Benchmark for Sr8Ga7 (P213)

Volume
- calculated, DFT (r2SCAN): 32.09 Å³/atom
- lab: 32.43 Å³/atom (diffraction)